Ge5SnN8 (space group R-3m) by PET-MAD-S 1.6 (machine-learned potential) -> heat of formation 0.00 eV atom⁻¹
LuWO4 (space group P2/c, No. 13), (010) biaxial strain, ε = +1.6% by DFT-LDA -> density of electronic states g(E) within roughly 0.4 eV on either side of the Fermi level 0.481 states/eV per atom
BaYNO (space group P4/mmm, No. 123) by BLYP (remark: without LO-TO splitting) -> ω_max(Γ) 384 cm^-1
NbW2C2N (space group Amm2, No. 38) by PET-OMat-S (machine-learned potential) -> average volume per atom 10.8 Å^3/atom
NaAgAl2S2Te2 (space group C2) by DFT (r2SCAN) -> ρ 3.983 g/cc, ⟨dNN⟩ 2.467 Å, a 8.699 Å, b-axis length 10.57 Å, unit-cell edge length c 6.068 Å, angle β between the conventional lattice vectors a and c 131.1 °
Mg5CdZn4Sn2 (space group I4/mmm, No. 139) by DFT (PBEsol) -> heat of formation -0.06 eV atom⁻¹
In4PAs3 (space group Amm2) by PET-OMat-S (machine-learned potential) -> average volume per atom 28.8 Å^3/atom
delafossite CuInO2 (space group R-3m), -1.5% uniaxial strain along [11-20] by MACE-MPA-0 (machine-learned potential) (remark: without LO-TO splitting) -> ω_max(Γ) 582 cm^-1 [expt.: unstrained CuInO2 (3-layer polytype, R-3m): highest zone-centre phonon = 678 cm⁻¹ (powder, Raman)]